BaHgF4 (R-3m) | GW (G0W0 from PBE) | computed Eg (direct) 4.623 eV
anatase-type ZrO2 (#141) | rev-vdW-DF2 | atomic volume 14.4 Å³/atom; vs experimental value: ZrO2 (P21/c): volume = 11.70 Å³/atom (diffraction)
In3Al4P3As4 (R3m) | r2SCAN meta-GGA | atomic volume 24.1 Å³/atom
WMo3Te8 (#44), under 6 GPa | r²SCAN+rVV10 | cell parameter a 3.461 Å | b-axis length 26.75 Å | cell parameter along the c axis 5.995 Å | density 8.928 g/cm^3 | mean nearest-neighbor separation 2.694 Å | minimum first-shell distance around W 2.696 Å
Dy2Co3Ga9 (#63) | DFT (PBE) | cell parameter a 12.74 Å | b-axis length 7.390 Å | cell parameter along the c axis 9.427 Å
SnAl2HfO6 (#123), under 4 GPa | DFT (PBE) | atomic volume 10.1 Å³/atom
In2NAs (#6) | DFT (PBEsol) | atomic volume 21.2 Å³/atom
AuBiS2 (#156) | DFT (PBEsol) | atomic volume 26.0 Å³/atom
InAsO4 (P3121) | DFT-LDA | average electron effective mass 0.38 mₑ
Mo2SSe3, sheet, +0.75% biaxial strain in its plane | Stillinger-Weber (force field) | strain energy per atom 1.388 meV/atom | average in-plane stress σ2D (+ tensile, − compressive) 0.948 N/m
SnSeTe (P3m1) | DFT (PBEsol) | computed band gap 0.00 eV
Pb6C5Ge (P3m1) | PET-MAD-S 1.6 (machine-learned potential) (remark: doubtful: it includes the strain energy of another functional's geometry) | ΔEf 1.29 eV atom⁻¹
HgZn2SeTe2 (#156), (10-10) plane strained biaxially by +4.5%, remaining dimensions unchanged | r²SCANh | computed Eg (direct) 0.658 eV
W3GaN (#221), uniaxial strain ∥ [001]: -3.6% | r²SCAN+rVV10 | DOS near EF (about ±0.2 eV) 0.434 states/eV per atom
Nb3SnS8 (R3m) | PBE+D3(BJ) | computed band gap 0.00 eV
ZB InAs | DFT (PBEsol) | isotropic shear modulus μ (Hill approximation) 26.61 GPa | E_Hill 68.86 GPa | energy difference ΔE with respect to the wurtzite phase -8.76 meV/atom; vs experimental value: shear modulus = 28 GPa, Young's modulus = 74 GPa